Crystal, Symmetry, System, Functional, Bulk modulus K [GPa], lab value
AuCoFe2, "Pmmm, orthorhombic", -, PET-OMat-S (machine-learned potential), 119, -
AlInO3, "Cm, monoclinic", -, SevenNet-0 (machine-learned potential), 153, -
zinc-blende AlAs, -, -, PBE+D3(BJ), 73, bulk modulus 74 GPa (X-ray diffraction in a diamond anvil cell)
AgF8RbY2, "P2_1/m, monoclinic", "m/n superlattice, m = 2, n = 2", SevenNet-l3i5+D3(BJ) (machine-learned potential), 60, -
Ti2W2CN, Imm2, -, PET-OMAD-S (machine-learned potential), 220, -
Cd2MgTe4Zn, "P-4m2, tetragonal", "m/n superlattice, m = 1, n = 1", PET-MAD-S 1.6 (machine-learned potential), 39, -
MoS2Se2W, "P-6m2, hexagonal", "m/n superlattice, m = 4, n = 4", PBE+D3(BJ), 61, -
C2GaInMn6, "R-3m, rhombohedral", "m/n superlattice, m = 2, n = 2", PET-OMat-S (machine-learned potential), 130, -